We ran SevenNet-0 (machine-learned potential) on As2BaCdMnO2Zn2 (I4mm, tetragonal) (remark: without LO-TO splitting) and found that its maximum zone-center phonon frequency (no LO-TO splitting) is 417 cm⁻¹.
We ran PET-OMat-S (machine-learned potential) on shandite-type Co3S2Sn2 ((10-10) in-plane biaxial strain of -1%) and found that its average volume per atom is 15.6 Å³ per atom. As measured, unstrained Co3S2Sn2 (R-3m) has a volume of 15.54 Å³/atom (diffraction).
When CGe (R3m, rhombohedral) is calculated with GFN1-xTB (tight binding), the hole conductivity effective mass (directional harmonic mean) is 0.502 m0.
When RhTa (P4/mmm, tetragonal) is calculated with HSE06, the density of electronic states g(E) within roughly 0.2 eV on either side of the Fermi level is 0.574 states/eV per atom and the mean magnitude of the group velocity on the Fermi surface is 8.243 10⁵ m/s.
When BaO3V (P2_1/m, monoclinic) is calculated with r²SCAN, the Debye temperature from elastic constants is 345.2 K.
We ran PBEsol on Sb2CrO2S3 (I4/mmm) (spins ferromagnetic) and found that its heat of formation is -0.70 eV per atom.
We ran r²SCAN on Au3InMg4 (P4/mmm, tetragonal) and found that its heat of formation is -0.49 eV per atom.
We ran EAM (force field) on Co3NiPd2Pt2 (P-4m2, tetragonal) and found that its compression modulus is 218 GPa.
When B3TaTiV (Imm2, orthorhombic) is calculated with rev-vdW-DF2, the heat of formation is -0.54 eV per atom.
When Sc4Si5Ge3 (Cm) is calculated with PBEsol, the heat of formation is -0.62 eV per atom.
When K2PdH3Cl (Amm2) is calculated with LMBJ, the average electron effective mass is 1.85 m0.
We ran HSE06 on Pb4Se5Sn2Te (P3m1, trigonal) (+2.4% shear, axes [1-100] and [11-20]) and found that its calculated band gap is 0.19 eV.